Calculated properties

## ScAl2 in Fd-3m, keeping the ScCo2 lattice
GGA-PBE results
density of states within about 0.2 eV of the Fermi level: 0.570 states/eV per atom

## Ti2Sn2S5Te3 in Pm
LDA results
theoretical band gap: 0.00 eV

## CaAg2GeO4 in I-42m
r²SCAN results
theoretical smallest direct gap: 0.776 eV

## Sc2AlBi3 in P-6m2
GGA-PBE results
remark: doubtful: it includes the strain energy of another functional's geometry
formation energy: -0.26 eV/atom

## InGaAl2O6 in R3, biaxially strained by +1.6% in the (0001) plane
MACE-MPA-0+D3(BJ) (machine-learned potential) results
volume: 10.0 Å³/atom

## RbSrI3 in Pnma
RPBE results
remark: doubtful: it includes the strain energy of another functional's geometry
formation energy: -1.63 eV/atom

## 2H delafossite AgAlO2
GGA-PBE results
theoretical band gap: 1.61 eV
experimental value: AgAlO2 (orthorhombic β, Pna21): band gap = 2.95 eV

## wurtzite CdS, biaxially strained by +1% in the (0001) plane
GGA-PBE results
theoretical smallest direct gap: 1.090 eV
experimental value: unstrained CdS (P63mc): band gap = 2.42 eV